PBEsol+D3(BJ) run on ordered In0.25Ga0.75Se0.875S0.125, two-dimensional crystal (remark: doubtful) finished: ionization energy = 5.54 eV
HSE run on ordered Sn0.0625Ge0.1875Si0.75 (P1), neutral Si vacancy (V_{Si}) (site 2 of 12), supercell of 48 atoms (remark: doubtful: a hybrid seldom loses a moment, so this one has probably kept a false state from its start) finished: calculated highest occupied to lowest unoccupied eigenvalue gap = 0.000 eV, total magnetic moment per cell = 0.024 μ_B, maximum spin magnetic moment on a single atom = 0.046 μ_B
LDA run on MoSi2-type Au2Al (I4/mmm), Ag atom occupying an Al lattice site (Ag_{Al}), 1/9 substitution (remark: doubtful: it includes the strain energy of another functional's geometry) finished: substitution energy = 1.31 eV
SCAN+rVV10 run on cubic Laves phase TiCo2, Cd atom occupying a Ti lattice site (Cd_{Ti}), 1/8 substitution finished: substitution energy = 1.79 eV
r2SCAN+rVV10 run on ordered GeS0.5Se0.5 (P2_1/c) finished: calculated band-gap energy = 1.14 eV; vs experiment: GeS0.5Se0.5 (alloy, Pnma): band gap 1.38 eV (polarised absorption and photoreflectance)
SevenNet-l3i5 (machine-learned potential) run on V2W (P-3m1), (10-10) surface, 3.7 Å film finished: surface energy = 3.34 J m⁻²
HSE run on Mg2Au2Ag (P4/mbm), neutral Au antisite on the Mg site (Au_{Mg}), supercell of 30 atoms finished: average DOS within approximately ±0.4 eV of the Fermi level = 0.256 states/eV per atom
HSE run on AgAl2In3Se8 (P-4) finished: calculated band-gap energy = 1.23 eV